According to r2SCAN meta-GGA, the (100) surface of Co3Ni2O8 in C2/m (4.4 Å film) has a density of states within about 0.2 eV of the Fermi level of 0.319 states/eV per atom, a spin polarisation near the Fermi level of -26.91 % and a largest spin moment on one atom of 1.493 μB.
At the HSE06 hybrid DFT level, a neutral oxygen vacancy (V_O) (4-fold site) in SrCO₃ in No. 44 (30-atom cell, from the pure elements) shows a defect formation energy of 4.76 eV.
At the r2SCAN0 level, Pb₃O₄ in No. 55 shows a theoretical widest gap near the Fermi level of 2.790 eV and a theoretical gap between filled and empty levels of 2.790 eV. Measurements on Pb3O4 (P42/mbc) find a band gap of 2.1 eV (powder, optical).
At the DFT (PBEsol) level, the TaW₄Mo (101̄0) surface in No. 164 (11.7 Å film) shows a work function of 4.31 eV.